First-principles data

[hybrid DFT (HSE06)] wurtzite ZnO in P63mc: cell volume per atom = 11.9 Å³/atom [measured: volume 11.90 Å³/atom (298 K, diffraction)]
[DFT (r2SCAN)] YInAl2N4 in I-4, +4.5% biaxial strain in the (001) plane: unit-cell parameter a = 5.065 Å, unit cell dimension c = 8.221 Å, mass density = 4.941 g/cm3, mean nearest-neighbour (NN) spacing = 1.987 Å, shortest Y nearest-neighbour distance = 2.279 Å, d_max from Y to its first coordination shell = 2.279 Å
[hybrid DFT (HSE06)] rhombohedral Hg2 Mg3 Te5 in R3m, under an applied pressure of 1 GPa (remark: without LO-TO splitting): highest optical phonon frequency at Γ = 280 cm⁻¹
[M08-SO] rhombohedral As1 Ga1 S1 Zn1 in R3m: calculated band gap = 3.39 eV
[PET-MAD-S 1.6 (machine-learned potential)] KLiCdSe2 in P3m1: Voigt–Reuss–Hill shear modulus = 18.96 GPa, Young's modulus (Voigt–Reuss–Hill average) = 47.37 GPa, c11 = 59.56 GPa, c12 = 20.62 GPa, c13 = 18.12 GPa, c33 = 51.45 GPa
[DFT (r2SCAN)] monoclinic Al3 Fe2 Ga1 in C2, under biaxial strain of +0.5% in the (001) plane: lowest q = 0 optical phonon frequency ν_opt (minus sign if imaginary) = 113.3 cm⁻¹
[DFT (PBEsol)] zincblende AlP, shear strain of +4.5% between the [110] and [001] directions: calculated smallest direct gap = 2.846 eV [measured: unstrained AlP (F-43m): smallest direct gap 3.62 eV]
[DFT (PBEsol)] orthorhombic Al4 In1 P5 in Imm2: ΔH_f = -0.50 eV/atom
[hybrid DFT (HSE06)] SbNbO4 in Cmc21, +1.6% biaxial strain in the (001) plane: cell volume per atom = 14.2 Å³/atom [measured: unstrained SbNbO4 (Pna21): volume 13.47 Å³/atom (diffraction)]
[HISS] orthorhombic Al1 Ga4 In2 P7 in Imm2: calculated smallest direct gap = 2.351 eV
[DFT (r2SCAN)] L12 Pt3Sn in Pm-3m, under biaxial strain of -2% in the (001) plane (remark: without LO-TO splitting): highest optical phonon frequency at Γ = 183 cm⁻¹
[r2SCAN+D4] Sb in C2/m: calculated band gap = 0.00 eV [measured: Sb (amorphous): band gap 0.1 eV]
[PET-OMAD-S (machine-learned potential)] hexagonal C2 Si1 Ti2 V1 in P63mc: lowest q = 0 optical phonon frequency ν_opt (minus sign if imaginary) = 101.2 cm⁻¹
[hybrid DFT (HSE06)] rhombohedral Au3 Cs3 P2 in R-3m, +0.75% uniaxial strain parallel to [11-20]: calculated band gap = 1.74 eV
[DFT (r2SCAN)] trigonal Be2 Bi2 Li1 Na1 in P-3m1 (remark: doubtful): static ε_r = 17.2
[DFT (r2SCAN)] orthorhombic B2 Ga1 N4 Sc1 in Cmmm: cell volume per atom = 8.4 Å³/atom
[DFT (r2SCAN)] rhombohedral Au1 Cl1 Rb2 in R-3m: cell volume per atom = 39.0 Å³/atom
[DFT (r2SCAN)] orthorhombic Fe1 In2 Ru1 Sc2 in Amm2: lowest q = 0 optical phonon frequency ν_opt (minus sign if imaginary) = 112.5 cm⁻¹
[LDA+U] Au2TiF6 in P-31m, on the lattice of Ag2TiF6 (remark: doubtful: it relaxed to a cell whose proportions differ from the given one's by over 8%): calculated band gap = 0.43 eV
[MACE-MPA-0 (machine-learned potential)] rhombohedral Au1 Sn2 in R-3m (remark: doubtful): lowest q = 0 optical phonon frequency ν_opt (minus sign if imaginary) = 93.61 cm⁻¹
[DFT (PBEsol)] tetragonal Ba2 F6 Mg1 in I4/mmm: cell volume per atom = 14.6 Å³/atom
[DFT (r2SCAN)] tetragonal Pd1 Ti1 Zr1 in P4/nmm: ΔH_f = -0.46 eV/atom
[DFT (r2SCAN)] La2PtPdP2 in P-6m2: electrical resistivity at 300 K = 48.7 μΩ cm
[DFT (r2SCAN)] trigonal Cd3 Hg3 S2 Se4 in P3m1: unit-cell parameter a = 4.297 Å, unit cell dimension c = 21.03 Å, mass density = 6.513 g/cm3, mean nearest-neighbour (NN) spacing = 2.609 Å
[hybrid DFT (HSE06)] In4AlP4Sb in Imm2: cell volume per atom = 26.2 Å³/atom
[DFT (PBEsol)] Rb2Na2TiSe4 in C222: cell volume per atom = 33.7 Å³/atom
[hybrid DFT (HSE06)] Ti4CSb2P in P-3m1 (remark: without LO-TO splitting): highest optical phonon frequency at Γ = 514 cm⁻¹
[DFT (r2SCAN)] cubic C1 Mg1 Ti3 in Pm-3m: unit-cell parameter a = 4.247 Å, mass density = 3.901 g/cm3, mean nearest-neighbour (NN) spacing = 2.299 Å
[DFT (r2SCAN)] trigonal Al1 Ga3 P2 Sb2 in P3m1, -1% uniaxial strain parallel to [11-20]: lowest q = 0 optical phonon frequency ν_opt (minus sign if imaginary) = 43.11 cm⁻¹
[MACE-MPA-0 (machine-learned potential)] CuInTe2 in R3m (remark: without LO-TO splitting): highest optical phonon frequency at Γ = 178 cm⁻¹
[DFT-LDA] cubic Fe1 Ga1 Rh1 Zr1 in F-43m: lowest q = 0 optical phonon frequency ν_opt (minus sign if imaginary) = 196.3 cm⁻¹
[DFT-LDA] tetragonal Co2 Ir1 Ti1 in P4/mmm, keeping the TiIrPt2 lattice: magnetization M = 0.56 μB/atom